Calculated properties

We ran HSE12+SOC on a (0 1 0) slab of laurionite-type HIOSr (10.5 Å film) and found that its calculated VBM–CBM gap is 4.4 eV.
When a neutral Mo monovacancy (V_Mo) (site 1 of 3) in Mo3Se4TaTe4 (Cm, monoclinic) (24-atom cell) is calculated with rVV10, the density of states N(E) averaged over approximately EF ± 0.4 eV is 0.562 states/eV per atom.
When a (0 1 0) slab of double perovskite IrLa2O6Zn (8.6 Å film) is calculated with r2SCAN+D3(BJ), the magnetic moment per atom is 0.1 μB/atom.
We ran HISS on ErO4V (I4_1/a, tetragonal) and found that its largest on-site spin moment is 2.974 μB.
When a Ta atom occupying a Sc lattice site (Ta_Sc) in Mg2PdSc (Cmcm, orthorhombic) (1 in 6) is calculated with LAK (remark: doubtful: it includes the strain energy of another functional's geometry), the substitution energy is 2.2 eV.
We ran PBEsol on the (10-10) surface of HfTiInN (P-3m1) (8.2 Å film) and found that its specific surface energy is 2.4 J/m².
When a Lu atom occupying an Y lattice site (Lu_Y) in La3Sb4Y (Cmmm, orthorhombic) (1 in 4) is calculated with PBEsol, the density of states N(E) averaged over approximately EF ± 0.4 eV is 0.198 states/eV per atom.
We ran HSE06 on Au substituting for Hf in rock-salt HfC (Fm-3m) (1 in 16) and found that its substitution energy is 7.7 eV.
We ran r2SCAN on a (10-11) slab of As2S6Sn3 (P-3, trigonal) (4.4 Å film) and found that its specific surface energy is 0.2 J/m².
We ran PBEsol on a film with its surfaces parallel to the (001) planes of RhTa (about 11 Å thick ({0001} on the underlying hexagonal axes), with Co for the outermost Rh) and found that its average nearest-neighbor distance ⟨dNN⟩ is 2.583 angstrom, its out-of-plane distance between the outermost atoms is 8.930 angstrom and its distance from a substituted site to the nearest host atom in the film is 2.453 angstrom.
We ran r2SCAN+rVV10 on a neutral Li monovacancy (V_Li) in Br6Li2Pd (P-31m, trigonal) (27-atom cell) and found that its net spin magnetisation per cell is 0.995 μB and its largest on-site spin moment is 0.116 μB.
We ran PBEsol on a (1 1 0) slab of zinc blende InP (6.2 Å film) and found that its E_vac − E_VBM is 5.2 eV. As measured, it has an ionisation energy of 5.85 eV ((110) face, photoemission).
We ran OFR2 on a neutral Si monovacancy (V_Si) in CrMn2Si (P4/mmm, tetragonal) (32-atom cell) and found that its density of states N(E) averaged over approximately EF ± 0.4 eV is 0.842 states/eV per atom.
When Pt2S4Se2Sn (P3m1, trigonal) is calculated with mBEEF, the calculated widest band gap in the vicinity of the Fermi level is 0.984 eV and the calculated energy of the lowest unoccupied state relative to the highest occupied state is 0.984 eV.
We ran r2SCAN on the (001) surface of α-cristobalite BeF2 (P41212) (8.3 Å film) and found that its specific surface energy is 0.8 J/m².
When a Hf atom occupying a Nb lattice site (Hf_Nb) in Cu2Nb (P6/mmm, hexagonal) (1 in 12) is calculated with HSE06 (remark: doubtful), the density of states N(E) averaged over approximately EF ± 0.4 eV is 0.234 states/eV per atom.
We ran PBEsol on a (1 0 0) slab of CoPRh (P4/nmm, tetragonal) (8.8 Å film) and found that its density of states N(E) averaged over approximately EF ± 0.2 eV is 1.008 states/eV per atom.
We ran r2SCAN on Al7AuLa2 (P4mm, tetragonal) and found that its density of states N(E) averaged over approximately EF ± 0.4 eV is 0.353 states/eV per atom.
We ran LDA on Al2O5SSi2 (Cm, monoclinic) and found that its formation enthalpy is -2.7 eV per atom.
When InSeO3F (P21/m) is calculated with HSE06, the cell length a is 4.250 angstrom, the b-axis length is 6.765 angstrom, the cell parameter along the c axis is 6.326 angstrom, the ρ_calc is 4.785 g/cm^3, the average nearest-neighbor distance ⟨dNN⟩ is 1.830 angstrom and the conventional-cell β is 95.65 °.
We ran r2SCAN on MnNi5Sb (P4/mmm, tetragonal) and found that its density of states N(E) averaged over approximately EF ± 0.4 eV is 0.614 states/eV per atom, its spin polarisation near the Fermi level is -10.65 % and its largest on-site spin moment is 3.682 μB.
When a C atom occupying a Se lattice site (C_Se) in cubic PdSe2 (1 in 16) is calculated with HSE06, the substitution energy is 3.7 eV.
We ran HSE06 on neutral antisite In on the Ir sublattice (In_Ir) (9-fold site) in In2Ir5Sn5 (I4mm, tetragonal) (36-atom cell, from the pure elements) (remark: doubtful: it includes the strain energy of another functional's geometry) and found that its formation energy E_f is 2.3 eV.
We ran HSE06 on a Re atom occupying a Fe lattice site (Re_Fe) in Cu3DyFe4O12 (Im-3, cubic) (1 in 8) and found that its spin polarisation near the Fermi level is -99.79 % and its largest on-site spin moment is 4.950 μB.